| crystal | space group | case | functional | remark | result | experiment |
|---|---|---|---|---|---|---|
| monoclinic Nb2Re2Se7Te | Pm, no. 6 | +3% biaxial strain in the (001) plane | optB88-vdW | - | calculated E_gap 0.00 eV | - |
| hexagonal Sc2MgSnO6 | P-6m2, no. 187 | - | DFT (PBEsol) | - | enthalpy of formation -2.73 eV per atom | - |
| hexagonal WC | P-6m2, no. 187 | at 4 GPa | DFT (PBEsol) | - | atomic volume 10.2 Å^3/atom | WC (P-6m2) at ambient pressure: volume 10.32 Å³/atom (diffraction) |
| rhombohedral CrMnO3 | R-3, no. 148 | - | RPBE | - | calculated E_gap 0.00 eV | - |
| Ta3WC4 | Pm-3m | - | MACE-MPA-0 (machine-learned potential) | - | polycrystalline shear modulus in the Voigt-Reuss-Hill approximation 192.4 GPa; Young's modulus E in the Hill approximation 496.9 GPa; C11 735.1 GPa; C12 227.3 GPa; C44 159.6 GPa; ν_VRH 0.291 | - |
| monoclinic ZrSnO4 | C2, no. 5 | +1.5% biaxial strain in the (001) plane, other dimensions held | r2SCAN meta-GGA | doubtful: a control may not isolate what it is meant to, or may not be quite as described | electron band mass 0.73 m0 | - |
| cubic KAlZr2O6 | Fm-3m, no. 225 | - | MACE-MPA-0 (machine-learned potential) | - | enthalpy of formation -2.35 eV per atom | - |
| BAlPSb | P3m1 | - | MACE-MPA-0 (machine-learned potential) | - | enthalpy of formation -0.08 eV per atom | - |
| tetragonal Mn2Fe2Co10NiPd | I4/mmm, no. 139 | -1% biaxial strain in the (001) plane | MACE-MPA-0 (machine-learned potential) | - | E_strain 0.944 meV/atom; mean in-plane normal stress in the tension-positive convention -1.335 GPa | - |
| rhombohedral SnGe3 | R3m, no. 160 | +4.5% shear strain between [0001] and [1-100] | r2SCAN meta-GGA | - | density of states within about 0.2 eV of the Fermi energy 0.040 states/eV per atom; E_strain 6.061 meV/atom; τ 1.638 GPa | - |
| monoclinic LaYNb2O8 | C2, no. 5 | - | DFT (PBE) | - | cell parameter a 7.350 Å; b 11.39 Å; lattice constant c 5.233 Å; calculated density 5.569 g cm⁻³; average nearest-neighbor distance ⟨dNN⟩ 1.970 Å; cell angle beta (conventional cell) 132.5 deg | - |
| monoclinic W2MoS6 | Cm, no. 8 | - | PBE+D3(BJ) | doubtful: the k-points may have missed a band edge, or a crossing of bands | electron band mass 0.58 m0 | - |